Calculated properties

Calculations on Tl₂LiBiCl₆ (thallium lithium bismuth chloride) in #123 with DFT-PBEsol yield a computed band gap of 1.52 eV.
With PET-OMat-S (machine-learned potential), we obtain for Ni₆SbTe₂ in #107 a volume of 15.4 Å³/atom.
With SevenNet-l3i5 (machine-learned potential), we obtain for AuGaSSe in #160 an energy of formation of -0.13 eV/atom.
Calculations on TaNbMo3 in R3m (+3.6% uniaxial strain along [1-100], other dimensions held) with DFT-PBE yield a computed band gap of 0.00 eV.
With PBE+U, we obtain for Mn₂PbO₄ (manganese lead oxide) in #40 a volume of 16.4 Å³/atom.
Calculations on HfTi2Mo3N6 in P3m1 (-1.6% biaxial strain in the (0001) plane) with DFT-r2SCAN yield a strain normal to the (0001) plane of 0.956 %.
In experiments on PbS (Fm-3m), the highest zone-centre phonon is 65 cm⁻¹ (at 300 K). Calculations on galena (lead sulfide) in #225 with DFT (LDA) (remark: without LO-TO splitting) yield a top optical phonon of 67 cm-1.
Calculations on α-quartz SiO2 in P3221 (-3% biaxial strain in the (0001) plane) with revPBE yield a lowest optical phonon at the zone centre (negative if imaginary) of 119.0 cm⁻¹.
Calculations on GaAlS₃ (gallium aluminum sulfide) in #8 with DFT-PBEsol yield a volume of 18.8 Å³/atom.
With DFT-PBEsol, we obtain for HgZnSeTe in P3m1 (remark: without LO-TO splitting) a top optical phonon of 176 cm-1.
With DFT-PBEsol, we obtain for L12 TiRh₃ a density of states within about 0.2 eV of the Fermi level of 0.878 states/eV per atom.
With r2SCAN+D3(BJ)-ATM, we obtain for 1T-platinum diselenide (uniaxial strain ε = +2.4% along [11̄00]) (remark: doubtful: it relaxed to a cell whose proportions differ from the given one's by over 8%) a density of states within about 0.2 eV of the Fermi level of 0.116 states/eV per atom, an energy relative to the unstrained cell of 4.827 meV/atom and a uniaxial stress, positive in tension of 2.981 GPa.
Calculations on HfTi₃Si₈ (hafnium titanium silicide) in #21 with SevenNet-l3i5 (machine-learned potential) yield a shear modulus (Hill average) of 64.00 GPa, a Young's modulus (Hill average) of 168.4 GPa, a Poisson's ratio (Hill average) of 0.316, a longitudinal speed of sound in a polycrystal of 6.784 km/s, a transverse speed of sound in a polycrystal of 3.519 km/s and an elastic Debye temperature of 479.4 K.
Calculations on PbSiGe₂ in #46 (Ima2-ordered) with DFT-r2SCAN (remark: doubtful: it includes the strain energy of another functional's geometry) yield an energy of formation of 0.22 eV/atom.
With PET-OMat-S (machine-learned potential), we obtain for Cs₂KLiCl₄ (cesium potassium lithium chloride) in #99 a shear modulus (Hill average) of 3.84 GPa, a Young's modulus (Hill average) of 10.35 GPa, an elastic constant C11 of 18.15 GPa, an elastic constant C12 of 14.28 GPa, an elastic constant C13 of 8.08 GPa and an elastic constant C33 of 11.22 GPa.
As measured, HfO2 (P21/c) has a volume of 11.53 Å³/atom (diffraction). With DFT-r2SCAN, we obtain for hafnium oxide in #205 a volume of 11.3 Å³/atom.